First-principles data

Q: What does HSE06 give for Cd2Hg3Se2TeS2 [Pm]?
A: The calculated minimum vertical band gap is 0.225 eV.

Task: estimate the PBEsol result for orthorhombic TlPS3 [Immm].
Answer: calculated minimum vertical band gap 1.526 eV

Q: What does HSE06 give for orthorhombic Ca2Sr2SiGe [Imma] (ε_biax = +3% in the (001) plane)?
A: The calculated minimum vertical band gap is 1.165 eV, the ΔE vs. the undeformed cell is 7.681 meV/atom and the average in-plane stress (tensile positive) is 1.245 GPa.

In the lab, Ba2BiTaO6 (R-3) shows a band gap of 3.2 eV (film, 40 nm, optical absorption).
Task: estimate the GW (G0W0@HSE06) result for Ba2BiTaO6 [C2/m] (+1.5% uniaxial strain along [001], other dimensions held).
Answer: calculated minimum vertical band gap 3.819 eV and median optical excitation energy 8.181 eV

Task: estimate the HSE06 result for monoclinic Nb4Li4SO7 [Cm] (ε_biax = +0.75% in the (001) plane).
Answer: calculated minimum vertical band gap 2.253 eV

Task: estimate the rSCAN result for monoclinic Pb3MgS4 [C2/m] (ε_biax = -1% in the (001) plane).
Answer: calculated minimum vertical band gap 1.650 eV

Task: estimate the DD-PBE0 result for orthorhombic SeO3 [Cmcm] (at p = 1 GPa).
Answer: calculated minimum vertical band gap 6.354 eV

Task: estimate the MGGAC result for orthorhombic PdNiAg2Cs2Se4 [Pmm2].
Answer: calculated minimum vertical band gap 0.300 eV

Task: estimate the PBEsol result for hexagonal CuBa2LiP2 [P-6m2].
Answer: calculated minimum vertical band gap 0.544 eV

Q: What does PBEsol+SOC give for hexagonal YBr3 [P63/m] (fixed CeBr3 cell)?
A: The calculated minimum vertical band gap is 3.049 eV.

Q: What does HSE06 give for monoclinic ZnPb4SeTe4 [Cm]?
A: The calculated minimum vertical band gap is 1.150 eV.

Q: What does HSE06 give for Cd2Hg2STe3 [P3m1] (-1% biaxial strain in the (0001) plane)?
A: The calculated minimum vertical band gap is 0.191 eV, the ΔE vs. the undeformed cell is 1.545 meV/atom and the average in-plane stress (tensile positive) is -0.761 GPa.

Task: estimate the HSE06+D3 result for dimorphite (As4S3) [Pnma].
Answer: calculated minimum vertical band gap 2.970 eV

Q: What does HSE06 give for tetragonal In4AsSb3 [I-42m] (fixed Ga4AsSb3 cell)?
A: The calculated minimum vertical band gap is 1.232 eV.

Q: What does PBEsol give for monoclinic CuYSTe [P21/c]?
A: The calculated minimum vertical band gap is 0.502 eV.

Q: What does r2SCAN give for monoclinic Sn3Ge2Si7 [Cm] (+1.2% uniaxial deformation along [001]) (remark: doubtful: the gap is so narrow that the bands may be crossed or inverted)?
A: The calculated minimum vertical band gap is 0.143 eV.